Computed values

zinc-blende CdSe [F-43m], +2% biaxial strain in the (001) plane, other dimensions held | bond-order (force field) | wavenumber of the lowest-lying optical phonon at the Brillouin zone centre (negative if imaginary) 213.0 cm-1
Ba2OTe [R-3m], +0.75% biaxial strain in the (11-20) plane | SevenNet-0 (machine-learned potential) | ΔE vs. the undeformed cell -0.038 meV per atom | mean biaxial stress (tension positive) -0.025 GPa
WMoTe$_{4}$, ultrathin sheet | PBE (remark: without LO-TO splitting) | highest phonon wavenumber at q = 0 (without LO–TO splitting) 278 cm-1
tetragonal BaPd$_{2}$CSe [P4mm] | PBEsol | unit-cell parameter a 3.865 Å | lattice constant c 6.302 Å | density ρ 7.781 g/cm³ | mean NN distance 2.465 Å | d$_{min}$(Ba–first shell) 3.188 Å | longest Ba–X distance (X = first-shell neighbor) 3.330 Å
TiSe$_{2}$, ultrathin sheet, +2.4% biaxial strain in its plane | PBEsol | near-Fermi-level density of states (DOS, window half-width ≈ 0.2 eV) 0.255 states/eV per atom | ΔE vs. the undeformed cell 7.727 meV per atom | average in-plane stress σ$_{2D}$ (+ tensile, − compressive) 1.577 N/m
monoclinic Ni$_{5}$Te$_{8}$ [C2/m] | PET-OMat-S (machine-learned potential) | wavenumber of the lowest-lying optical phonon at the Brillouin zone centre (negative if imaginary) 57.41 cm-1
hexagonal YGaSn [P$\bar{6}$2m] | SevenNet-l3i5 (machine-learned potential) | average volume per atom 23.7 A^3/atom
trigonal Ga$_{4}$N$_{2}$PAs [P3m1], +1.5% uniaxial strain along [0001] | r2SCAN | near-Fermi-level density of states (DOS, window half-width ≈ 0.2 eV) 0.069 states/eV per atom
monoclinic Si$_{3}$CO$_{8}$ [C2] | LDA | calculated lowest direct bandgap 5.776 eV
orthorhombic TiVGe$_{2}$ [Pmm2], +1.5% shear strain between [001] and [010] | PBE | mean NN distance 2.643 Å | d$_{min}$(Ti–first shell) 2.673 Å | longest Ti–X distance (X = first-shell neighbor) 2.946 Å
monoclinic Bi$_{2}$SbGaTe$_{6}$ [Cm], +1.5% biaxial strain in the (100) plane, other dimensions held | LDA (remark: doubtful) | near-Fermi-level density of states (DOS, window half-width ≈ 0.2 eV) 0.112 states/eV per atom
hexagonal ZrRuSi [P$\bar{6}$2m] | revTPSS | near-Fermi-level density of states (DOS, window half-width ≈ 0.2 eV) 0.454 states/eV per atom
MnFeNi6 [P4/mmm], +0.8% uniaxial strain along [001] | PBE | calculated electronic band gap 0.00 eV
wurtzite BP [P6$_{3}$mc], at 2.5 GPa | GFN1-xTB (tight binding) | average volume per atom 11.8 A^3/atom [experiment: BP (F-43m) at ambient pressure: volume = 11.68 Å³/atom (diffraction)]
orthorhombic TlI [Cmcm] | GW (G0W0@PBE) | calculated lowest direct bandgap 3.030 eV [experiment: band gap = 2.87 eV (single crystal, 2 K, polarised reflectance)]
cubic NiSi$_{2}$ [Fm$\bar{3}$m], +2% biaxial strain in the (111) plane | rSCAN | average volume per atom 13.4 A^3/atom [experiment: unstrained NiSi2 (Fm-3m): volume = 13.17 Å³/atom (diffraction)]